## Fr2TlInCl6 in No. 225
LDA (VWN) results
calculated band gap: 2.32 eV

## HfZr3CN3 in No. 25
AM05 results
calculated band gap: 0.00 eV

## Ga7P3As3Sb in R3m, +2.4% uniaxial strain along [0001], other dimensions held
r2SCANh results
calculated band gap: 0.48 eV

## vacancy-ordered double perovskite Cs2SnBr6 in No. 225
DD-r2SCANH results
calculated band gap: 3.88 eV

## GaAlAsSb in No. 160
PBEsol0 results
calculated band gap: 1.12 eV

## Zn2InPN4 in No. 82
HSEsol results
calculated band gap: 2.87 eV

## CsRbCa2Sb2 in No. 99
DSH+SOC results
calculated band gap: 2.56 eV

## AlSb in No. 216
LC-ωPBE results
calculated band gap: 5.67 eV
observed: band gap = 1.65 eV (zincblende)

## Ir5Ru in No. 123
PBEsol+DMFT results
calculated band gap: 0.00 eV

## ordered ZrSe0.5S0.5 in No. 74
GGA-PBEsol results
calculated band gap: 0.00 eV

## RbGaGeBrCl5 in No. 1
HSE06 results
calculated band gap: 3.81 eV

## RbNbSe3 in No. 36
HSE06 results
calculated band gap: 0.00 eV

## ordered In0.25Al0.75As in No. 121
evGW0@r2SCAN results
calculated band gap: 2.16 eV

## MgGeN2 in No. 166, +3% (10-10) biaxial strain, out-of-plane dimension fixed
HSE06 results
calculated band gap: 3.22 eV
observed: MgGeN2 (Pna21): band gap = 4.28 eV (film, optical transmittance)

## ZnSnP2 in P-4m2
GW (G0W0@HSE06) results
calculated band gap: 1.50 eV
observed: ZnSnP2 (I-42d): band gap = 1.45 eV (298 K)

## Ba2ZrTiN4 in No. 82
optB88-vdW results
calculated band gap: 2.09 eV

## RbCdBiI6 in No. 149, under an applied pressure of 6 GPa
GGA-PBEsol results
calculated band gap: 2.37 eV

## Mg2ScTaO6 in No. 146, biaxially strained by +1.5% in the (0001) plane
LMBJ results
calculated band gap: 5.79 eV

## ScPtAg2 in No. 123, under an applied pressure of 10 GPa
HSE06 results
calculated band gap: 0.00 eV

## MoAu3 in No. 59
AM05 results
calculated band gap: 0.00 eV

## InBrI2 in No. 8
HSE06+D3 results
calculated band gap: 2.75 eV

## Pd7Te in No. 225
WC results
calculated band gap: 0.00 eV

## MoSiSb in No. 129
r²SCAN results
calculated band gap: 0.00 eV

## wurtzite SiC, biaxially strained by +1.6% in the (11-20) plane
HSE06 results
calculated band gap: 3.19 eV
observed: unstrained SiC (2H, P63mc): band gap = 3.3 eV (298 K, indirect, approximate)

## In2O3 in Pbcn, +3% biaxial strain in the (010) plane, other dimensions held
GGA-PBEsol results
calculated band gap: 0.54 eV
observed: unstrained In2O3 (cubic bixbyite, Ia-3): band gap = 2.9 eV (indirect)

## Rb3K3Te2SSe3 in No. 146
r2SCAN+D3(BJ)-ATM results
calculated band gap: 0.93 eV

## InAlMo2O8 in No. 164
HSE06 results
calculated band gap: 4.09 eV

## KCN in Pmmn
SCAN0 results
calculated band gap: 7.97 eV

## Mg4Cd2TeSe5 in No. 1
r²SCAN results
calculated band gap: 2.25 eV

## TaW3 in Immm, +1% biaxial strain in the (001) plane
HISS results
calculated band gap: 0.00 eV

## CuCrO2 in No. 63
HSE06 results
calculated band gap: 3.27 eV
observed: CuCrO2 (R-3m): band gap = 3.2 eV

## WRuAl in No. 151
r2SCAN+D3(BJ)+SOC results
calculated band gap: 0.00 eV